Simulation summary

[r²SCAN+rVV10] orthorhombic Sr2Si [Pnma, #62] (remark: without LO-TO splitting): ω_max(Γ) = 239 cm⁻¹
[r²SCAN+rVV10] alpha-NaOH [Cmcm]: electron effective mass m* = 0.51 m_e
[r2SCAN meta-GGA] MoBe2C2 [P63/mmc]: atomic volume = 8.1 Å3/atom
[r2SCAN meta-GGA] Rh1 Sb1 Te1 [P213, #198]: formation enthalpy = -0.56 eV per atom
[r2SCAN meta-GGA] CaLuNiH5 [I4mm]: formation enthalpy = -0.57 eV per atom
[HSE06+D3] As2 Hg1 O6 [P-31m, #162]: atomic volume = 11.2 Å3/atom [experimental value: volume 11.28 Å³/atom (293 K, diffraction)]
[r2SCAN meta-GGA] In1 Na1 O3 Rb2 [Cmme, #67]: electron effective mass m* = 0.36 m_e
[r2SCAN meta-GGA] Ca2 Ga3 Zn1 [P6/mmm, #191]: total magnetic moment per atom = 0.00 μB/atom
[r2SCAN meta-GGA] ordered Ge0.5Si0.5O2 [Cmcm, #63]: atomic volume = 10.1 Å3/atom
[r2SCAN meta-GGA] Mg1 Pt1 Sr1 [Pnma, #62]: flat-surface solar absorptance = 41 %, plasmonic quality factor −ε_1/ε_2 at 633 nm = 0.47, reflectance R at λ = 633 nm = 61 %, visible light transmittance of a film 10 nm thick = 34 %, 633 nm reflectivity contrast between light polarizations = 6 points, average interband ε_2 from 800 to 2500 nm = 29.7
[r2SCAN meta-GGA] thortveitite-type Cd2V2O7: density ρ = 4.71 g/cm³, signed distance to the hull of all other phases (positive above) = -41 meV per atom, energy of cohesion = 5.02 eV per atom
[r²SCAN+rVV10] KLi4Bi2I [P4/mmm]: total magnetic moment per atom = 0.00 μB/atom